Compound, Symmetry, System, Method, Remark, Result, measured
24R-silicon carbide, -, (11-20)-oriented surface, r2SCAN+rVV10, -, E_vac − E_CBM (semilocal DFT) 4.12 eV; ionization energy (IE) calculated with a semilocal XC functional 6.17 eV, "SiC (4H, P63mc): electron affinity 3.2 eV; SiC (phase not stated): ionisation energy 6.46 eV (p-type; sum of electron affinity and band gap)"
USbTe, P4/nmm, -, r2SCAN+rVV10, -, calculated band gap 0.0 eV, "band gap 0 eV (a metal, no gap)"
6H-perovskite Ba₃MgO₉Sb₂, -, (11-20)-oriented surface, DFT (r2SCAN), -, IP 6.1 eV, -
monoclinic BaO₉TeW₂, P2₁, -, DFT (r2SCAN), -, average volume per atom 14 Å^3/atom, "volume 13.97 Å³/atom (293 K, diffraction)"
cubic Al₂LiRh, Fm-3m, (331)-oriented surface, r2SCAN+rVV10, -, vacuum work function 4.0 eV, -
Ca2AgSbO6, P21/m, -, DFT (r2SCAN), -, average volume per atom 13 Å^3/atom, -
monoclinic N₆Ta₃Y, P2₁/m, -, DFT (r2SCAN), -, elongation of the equilibrium crystal shape 1.02; equilibrium morphology flatness 1.31; proportion of the equilibrium particle surface occupied by the dominant facet type 30 %; weighted surface energy γ̄ (Wulff shape) 1.414 J/m²; E_form (5 nm NP) -1.244 eV atom⁻¹; equilibrium crystal shape (ECS) sphericity Ψ 0.89, -
rhombohedral AgO₂Sc, R-3m, -, DFT (r2SCAN), -, density 6.12 g/cm3; cohesive energy of the solid 5.53 eV atom⁻¹, -
tetragonal FeGa₅U, P4/mmm, (001)-oriented surface, DFT (r2SCAN), "on (001), next to Fe", "ΔE‡_diss(NH₃*, r²SCAN) 1.29 eV; ΔE‡_diss from NH₃(g) (r²SCAN) 0.43 eV; transition-state (TS) energy for NH₃ splitting at the r2SCAN level 0.432 eV", -
MgO, F-43m, -, TASK, -, calculated band gap 6.0 eV, MgO (Fm-3m): band gap 7.8 eV (direct)
orthorhombic barium tetratitanate (BaTi₄O₉), Pmmn, interstitial copper atom (Cuᵢ), "the study of a defect (r2SCAN, against HSE06's band edges)", -, "energy of formation of the defect with the Fermi energy at the gap centre, in the growth limit that favours it 0.35 eV; copper interstitial defect formation energy relative to the pure element, with the Fermi level at midgap 0.35 eV", -
Sr4BiV6MoO22, P1, -, hybrid DFT (HSE06), -, calculated band gap 2.1 eV, -
monoclinic CaGeSe₂, Pm, -, r2SCAN+rVV10, -, lowest hole effective mass in any crystal direction 0.29 m₀; hole effective mass in the heaviest direction 0.64 m₀; depth of the highest opposite-spin valence state below the valence band maximum 0.00 eV; splitting between the top two valence bands at the VBM 2.04 eV, -
hexagonal CoSnZr, P-62m, (11-21)-oriented surface, RPBE, -, ΔE_ads of undissociated H₂O at the RPBE level -0.55 eV, -
hexagonal MgN₂Ti, P6₃/mmc, -, DFT (r2SCAN), -, average volume per atom 10 Å^3/atom, -
TaW4, I4/m, -, DFT (r2SCAN), -, formation energy -0.1 eV atom⁻¹, -
tetragonal InRuSc, I4mm, -, DFT (r2SCAN), -, bulk modulus 125 GPa, -
rhombohedral CY₃, R-3m, -, r2SCAN+D4, the magnetic order is undecided, magnetic moment per atom 0.1 Bohr magnetons per atom, -
monoclinic B₃LaO₁₀Sr₄, Cm, (010)-oriented surface, DFT (r2SCAN), perhaps lowered by a distortion, surface energy per unit area 1.9 J/m², -
monoclinic Ba₂O₉P₂V, C2/c, -, r2SCAN+U, the magnetic order is undecided, maximum on-site magnetic moment 0.71 μB; net magnetization 0.05 T; magnetic energy difference ΔE = E_other − E_FM (lowest-energy other order) 0.0 meV per magnetic atom, -
tetragonal Au₃Nb, P4/mmm, (001)-oriented surface, DFT (r2SCAN), -, surface energy per unit area 1.1 J/m², -
Zn2GaO2N, Cmc21, -, r2SCAN+rVV10, -, average volume per atom 12 Å^3/atom, -
monoclinic GeSeTe, P2₁/m, (10-1)-oriented surface, r2SCAN+rVV10, -, surface energy per unit area 0.2 J/m², -
triclinic rhenium sulfide selenide (ReSeS), P-1, -, r2SCAN+rVV10, -, formation energy -0.6 eV atom⁻¹, -
orthorhombic silver selenate (Ag₂SeO₄), Fddd, -, DFT (r2SCAN), -, shear elastic modulus 8 GPa; Young modulus 23 GPa, -
triclinic niobium trisulfide, -, -, DD-RSH-CAM with spin-orbit coupling, -, calculated band gap 1.1 eV, band gap 1.0 eV (photoconduction edge)
V3Co20B6, Fm-3m, -, DFT (r2SCAN), -, magnetic moment per atom 0.7 Bohr magnetons per atom, -
cubic NiSbZr, F-43m, -, DFT (r2SCAN), -, formation energy -0.7 eV atom⁻¹, -
tetragonal Cu₂Sc, I4/mmm, -, DFT-PBEsol, -, bulk modulus 116 GPa, -
monoclinic Ir₃Si₅, P2₁/c, -, DFT (r2SCAN), -, density 10.07 g/cm3; E_compound − E_competing phases -48 meV per atom; cohesive energy of the solid 6.25 eV atom⁻¹, density 10.17 g/cm³ (monoclinic)
orthorhombic Ag₃S₄Sb, Pmn2₁, interstitial nitrogen atom (Nᵢ), "the study of a defect (r2SCAN, against HSE06's band edges)", -, "energy of formation of the defect with the Fermi energy at the gap centre, in the growth limit that favours it 3.48 eV; interstitial formation energy at mid-gap (elemental reference) 2.45 eV", -
orthorhombic AlCY, Cmcm, (101)-oriented surface, vdW-DF3-opt2, -, vacuum work function 3.8 eV, -